Mn3Fe9NiPt2 (Cm) was studied in MACE-MPA-0 (machine-learned potential), where its bulk modulus K equals 116 GPa.

Within LAK, Hf6AlGaN (F-43m) (on the lattice of Hf6InGaN) is found to have a mean density of states in a window of roughly ±0.2 eV centred on E_F of 0.795 states/eV per atom.

Within PET-OMAD-S (machine-learned potential), Cu6PbWS8 (F-43m) is found to have a polycrystalline shear modulus in the Voigt-Reuss-Hill approximation of 21.67 GPa, a Young's modulus E in the Hill approximation of 58.05 GPa, an elastic stiffness constant C11 of 80.50 GPa, an elastic stiffness constant C12 of 50.09 GPa, an elastic stiffness constant C44 of 27.49 GPa and a Hill-averaged Poisson ratio of 0.339.

monoclinic Pt3Si (-0.75% biaxial strain in the (001) plane) was studied in DFT (r2SCAN), where its lattice parameter a equals 7.621 angstrom, its unit-cell edge length b equals 7.801 angstrom, its lattice parameter c equals 5.397 angstrom, its D_calc equals 17.19 g/cc, its average nearest-neighbour interatomic distance equals 2.381 angstrom and its distance from platinum to the closest atom in its first coordination shell equals 2.340 angstrom. In the lab, Pt3Si (C2/m) shows a = 7.724, b = 7.767, c = 5.39 Å (on the paper's own axes). In the lab, unstrained Pt3Si (α, low-temperature, GePt3 type, C2/m) shows a density of 17.56 g/cm³.

BaCaTi2O6 (Amm2) (-3% biaxial strain in the (010) plane) was studied in DFT-PBEsol, where its m_h* (harmonic average over directions) equals 1.185 mₑ, its energy difference ΔE with respect to the unstrained lattice equals 24.68 meV per atom and its average in-plane stress (σ_xx + σ_yy)/2 (tensile > 0) equals -11.33 GPa.

InAu2Sb (P4/mmm) (+0.5% uniaxial strain along [100]) was studied in PET-MAD-S 1.6 (machine-learned potential), where its V/N equals 23.0 Å3/atom.

NbIrGa5 (P4/mmm) (at 15 GPa) was studied in PBEsol+DMFT, where its highest long-lived on-site d-electron moment in the paramagnetic (PM) phase equals 0.191 Bohr magnetons, its largest instantaneous d-electron local moment equals 1.732 Bohr magnetons and its m*/m_band equals 1.080.

CaZn3O4 (Cm) was studied in HSE06@PBE, where its calculated E_g (direct) equals 3.033 eV.

Within r2SCAN+D4, Yb4Sb2O (I4/mmm) (on the lattice of Yb4As2O) is found to have an electron effective mass m* of 0.13 mₑ.

Within HISS, Y3Sc3Al2N8 (R3m) is found to have a V/N of 11.6 Å3/atom.

In2O (R-3m) was studied in r2SCAN+D3(BJ), where its calculated electronic band gap equals 0.00 eV.

Within DFT-PBEsol, Co2NiGa (P4/mmm) (spins up-up-down-down) is found to have a mean density of states in a window of roughly ±0.4 eV centred on E_F of 1.357 states/eV per atom, a largest local spin magnetic moment μ_spin of 1.238 Bohr magnetons and an energy relative to the state initialized with parallel spins of 44.46 meV per Co atom.

Within MS2, NaLaNb2O6 (P4/mmm) is found to have a mean density of states in a window of roughly ±0.2 eV centred on E_F of 0.283 states/eV per atom.

TiNi5 (Cmmm) was studied in SevenNet-l3i5 (machine-learned potential), where its formation energy per atom equals -0.34 eV per atom.

Fe4Sb4Se3S (P1) (at 10 GPa) was studied in DFT (r2SCAN), where its calculated E_g (direct) equals 0.881 eV.

Within r2SCAN+rVV10, alpha-nickel(II) molybdate (+2.4% biaxial strain in the (100) plane, other dimensions held) is found to have a net spin moment of 0.33 μ_B/atom.

Within DFT-PBEsol, Sc5In3 (Cmmm) is found to have a V/N of 22.2 Å3/atom.

TiAu4 (I4/m) (+2% biaxial strain in the (001) plane) was studied in DFT (LDA), where its V/N equals 16.3 Å3/atom.

Within DFT (r2SCAN), Nb3ZnIn2 (P4/mmm) (at 6 GPa) is found to have a lattice parameter a of 2.892 angstrom, a lattice parameter c of 12.58 angstrom, a D_calc of 9.055 g/cc, an average nearest-neighbour interatomic distance of 2.823 angstrom, a distance from zinc to the closest atom in its first coordination shell of 2.754 angstrom and a largest Zn–ligand distance in the first coordination shell of 2.892 angstrom.

Pt5Ni4Cu (P4/mmm) was studied in EAM (force field), where its V/N equals 12.6 Å3/atom.

Within vdW-DF, 6H-zinc monosulfide (P63mc) (+2% biaxial strain in the (10-10) plane, other dimensions held) is found to have an energy difference ΔE with respect to the unstrained lattice of 7.252 meV per atom and an average in-plane stress (σ_xx + σ_yy)/2 (tensile > 0) of 2.526 GPa.

Within DFT-PBEsol, TmMn2Sn2 (I4/mmm) is found to have a spin polarization P close to the Fermi level of -83.83 % and a largest local spin magnetic moment μ_spin of 2.499 Bohr magnetons.

Within mTASK, HfZr6In (Amm2) (+1.6% uniaxial strain along [001]) is found to have a calculated electronic band gap of 0.00 eV.

Within rev-vdW-DF2, Heusler Ni2CuSn is found to have a calculated electronic band gap of 0.00 eV.